DFT results

formula  symmetry  case  functional  result  measured
rhombohedral LiCdTeI  No. 160  -  PBEsol+D3(BJ)  formation enthalpy -0.83 eV/atom  -
magnetite (Fe3O4)  Fd-3m  +3% uniaxial strain along [001], other dimensions held  DFT-HSE06  calculated band gap Eg 0.00 eV  -
Mn4Co3Ni  P4/mmm  -  MEAM (force field)  elastic stiffness coefficient c11 148.9 GPa; elastic stiffness coefficient c12 197.3 GPa; elastic stiffness coefficient c13 165.2 GPa; elastic stiffness coefficient c33 194.7 GPa; elastic stiffness coefficient c44 91.39 GPa  -
ZnV2O6  Amm2  at 4 GPa  HSEsol  calculated minimum direct band gap 3.205 eV  ZnV2O6 (C2/m) at ambient pressure: smallest direct gap = 2.6 eV (powder, diffuse reflectance)